We ran GGA-PBE on GeSi₃Ti₂V₂ (Fmm2, no. 42) and found that its volume is 14.5 Å³ per atom.

We ran GGA-PBEsol on the (11-20) surface of AlB2-type HfB2 (P6/mmm) (9.4 Å film) and found that its work function is 4.35 eV. In experiments on HfB2 (P6/mmm), the work function is 3.5 eV (thermionic emission).

We ran DFT-LDA on the (010) Ga₂Te₃ surface (Cc, no. 9) (slab thickness = 14.2 Å) and found that its mean distance to the nearest neighbour is 2.564 Å, its distance between the film's outermost nuclei is 12.26 Å and its shortest distance between two atoms is 2.464 Å.

We ran r2SCAN+rVV10 on a sheet of BN (P-6m2) (2 layers) and found that its calculated smallest direct gap is 5.239 eV. When BN (hexagonal layered, P63/mmc) is measured, the smallest direct gap is 6.36 eV (film, 300 K, photocurrent excitation spectroscopy).

We ran GGA-PBE on the (110) Cr surface (Im-3m, no. 229) (slab thickness = 10.0 Å) (remark: doubtful) and found that its density of states within about 0.2 eV of the Fermi level is 0.998 states/eV per atom.

We ran SevenNet-l3i5+D3(BJ) (machine-learned potential) on Ag₂Cl₅Na₃ (C2/m, no. 12) and found that its shear modulus (Hill average) is 11.98 GPa, its Young's modulus (Hill average) is 32.28 GPa, its Poisson's ratio (Hill average) is 0.348, its longitudinal speed of sound in a polycrystal is 3.794 km/s, its transverse speed of sound in a polycrystal is 1.833 km/s and its elastic Debye temperature is 220.5 K.

We ran DFT-LDA on a 2D slab of Sb₂Te₃ (R-3m, no. 166) (1-layer) and found that its electron affinity is 4.44 eV.

When a neutral vacancy on the Pd sublattice in delta-Al₃Pd₂ (30-atom supercell) is calculated with GGA-PBE, the density of states within about 0.4 eV of the Fermi level is 0.279 states/eV per atom.

We ran GGA-PBE on the (001) face of O₂Ti(B) (slab thickness = 12.7 Å) and found that its surface energy is 0.39 J/m². When TiO2 (rutile, P42/mnm) is measured, the mean surface energy is 2.2 J/m² (surface enthalpy).

We ran GGA-PBE on the (001) NbSi₆W₂ surface (C2/m, no. 12) (slab thickness = 9.0 Å) and found that its mean distance to the nearest neighbour is 2.541 Å, its distance between the film's outermost nuclei is 8.149 Å and its shortest distance between two atoms is 2.455 Å.

When the (11-20) BCLi surface (P6₃/mmc, no. 194) (slab thickness = 5.5 Å) is calculated with DFT-LDA (remark: doubtful: it includes the strain energy of another functional's geometry), the surface energy is 3.08 J/m².

We ran GGA-PBEsol on Au substituting for Mg in K2NiF4-type Rb2MgF4 (I4/mmm) (1 in 5) and found that its substitution energy is 8.95 eV.

When a neutral S vacancy (site 2 of 3) in Hf2Sn2S3Se5 (Pm) (24-atom cell, from the pure elements) is calculated with r2SCAN meta-GGA (remark: doubtful: it includes the strain energy of another functional's geometry), the formation energy is 1.87 eV.

When LiHg3 (P63/mmc) (under +1.2% of biaxial strain in the (0001) plane) is calculated with GGA-PBE, the density of states within about 0.4 eV of the Fermi level is 0.283 states/eV per atom.

When the (001) Mo₂Si₆W surface (C222, no. 21) (slab thickness = 19.7 Å) is calculated with GGA-PBEsol, the work function is 4.27 eV.

When the (001) CaC2-type BaO₂ surface (slab thickness = 6.9 Å) is calculated with GGA-PBE (remark: doubtful: it includes the strain energy of another functional's geometry), the surface energy is 0.20 J/m².